DFT results

According to DFT-r2SCAN, Sc₂Co₃Al (space group P6₃/mmc) has a density of 5.56 g/cm³, an energy above competing phases of -6 meV/atom, a cohesive energy of 4.69 eV/atom and a states at Fermi level of 0.71 per eV per atom.
At the DFT-r2SCAN level, La₄NiPtSb₄ (space group P2₁/m) shows a volume of 28.7 Å³/atom.
According to DFT-r2SCAN, NbMoN (space group P4/nmm) has a density of 9.05 g/cm³, an energy above competing phases of -5 meV/atom, a cohesive energy of 6.51 eV/atom and a states at Fermi level of 0.27 per eV per atom.
At the DFT-r2SCAN level, cubic barium difluoride shows a volume of 19.8 Å³/atom. As measured, it has a volume of 19.86 Å³/atom (diffraction).